Mo3W5N8 [C2/m], +1.2% uniaxial strain along [001] by MACE-MPA-0 (machine-learned potential) -> mean atomic volume 10 Å³ per atom
BiGeInTe₄ [I4̄m2] by PET-OMat-S (machine-learned potential) (remark: without LO-TO splitting) -> highest optical phonon frequency at Γ 149 cm-1
intermetallic InBi [Immm] by MACE-MPA-0 (machine-learned potential) -> mean atomic volume 31 Å³ per atom [measured: InBi (P4/nmm): volume = 29.88 Å³/atom (diffraction)]
rubidium tin bromide RbSnBr₃ [Pm3̄m] by PBE -> lattice parameter along the a axis 5.865 angstrom, ρ 3.654 g cm⁻³, ⟨d_NN⟩ 3.175 angstrom
intermetallic La₂ScTa [Pmm2] by LDA -> N(E) within ~0.2 eV of E_F 1.251 states/eV per atom, Fermi velocity averaged over the Fermi surface 2.563 10⁵ m/s
cadmium indium gallium oxide Cd₂InGaO₅ [P6₃/mmc], under biaxial strain of -0.8% in the (101̄0) plane by PBE -> calculated lowest direct bandgap 0.298 eV
AlAu₃LaSi [P2/m], -3% uniaxial strain parallel to [100] by PBE -> lattice parameter along the a axis 5.241 angstrom, b lattice parameter 4.506 angstrom, cell length c 5.645 angstrom, ρ 10.94 g cm⁻³, ⟨d_NN⟩ 2.769 angstrom, minimum first-shell coordination distance d_min of La 3.180 angstrom
barium zirconium lead oxide Ba₂ZrPbO₆ [P4/mmm] by PW91 -> calculated lowest direct bandgap 0.988 eV